In the lab, BaZrO3 (Pm-3m) shows a formation enthalpy of -423.2 kcal/mol (298 K). r²SCAN0 predicts that cubic BaZrO3 [Pm-3m] has a formation energy of -3.66 eV per atom.
Measurements on Tl2BiP2S7 (C2/c) find a volume of 25.30 Å³/atom (175 K, diffraction). revTPSS predicts that Tl₂BiP₂S₇ [C2/c] has a volume of 26.3 Å³/atom.
Experimentally, Pd2ZrAl (Fm-3m) has a = 6.406 Å (L2_1 Heusler, polycrystal, powder XRD). LDA gives Heusler Pd2ZrAl [Fm-3m] a cell parameter a of 6.332 Å.
When Cu (Fm-3m) is measured, the shear modulus is 48.3 GPa (293 K, isotropic aggregate), the Young's modulus is 120 GPa (293 K, soft), the Poisson's ratio is 0.343 (annealed), the C11 is 168.3 GPa (single crystal, 298 K) and the C12 is 122 GPa (cubic, 298 K). RPBE gives Cu [Fm3̄m] a modulus of elasticity in shear (isotropic) of 47.1 GPa, a Young's modulus (isotropic average) of 125 GPa, an isotropic Poisson's ratio of 0.332, an elastic tensor component C11 of 158 GPa, an elastic tensor component C12 of 108 GPa and an elastic tensor component C13 of 108 GPa.
In the lab, Fe3Al (Fm-3m) shows a bulk modulus of 147 GPa (sound velocities). AM05 predicts that D03-ordered Fe₃Al has a bulk elastic modulus of 195 GPa.
vdW-DF2 predicts that Pd₂HfIn intermetallic [Fm3̄m] has a volume of 19.4 Å³/atom.
Measurements on CaSi2B2O8 (Pnma) find a volume of 10.46 Å³/atom (diffraction). PBE predicts that CaSi₂B₂O₈ [Pnma] has a volume of 10.8 Å³/atom.
When EuZnGeS4 (orthorhombic, Fdd2) is measured, the band gap is 2.26 eV (single crystal). HISS predicts that EuZnGeS4 [Fddd] (on the r2SCAN structure) has a theoretical bandgap energy of 1.27 eV.
vdW-DF2 predicts that lithium tin arsenide (LiSn₂As₂) [R3̄m] has a formation energy of -0.26 eV per atom.
HSE06 gives dioptase (CuSiO₃·H₂O) a modulus of elasticity in shear (isotropic) of 45.1 GPa, a Young's modulus (isotropic average) of 117 GPa, an isotropic Poisson's ratio of 0.301, an elastic tensor component C11 of 159 GPa, an elastic tensor component C12 of 72.0 GPa and an elastic tensor component C13 of 61.5 GPa.
RPA gives β-GaS [P6₃/mmc] (geometry optimized at the r²SCAN+rVV10 level) a cohesive energy (Ec) of 3.54 eV per atom.
Experiment gives EuB6 (Pm-3m) a = 4.178 Å (cubic, CsCl type). r²SCAN gives europium boride (EuB₆) [Pm3̄m] a cell parameter a of 4.151 Å.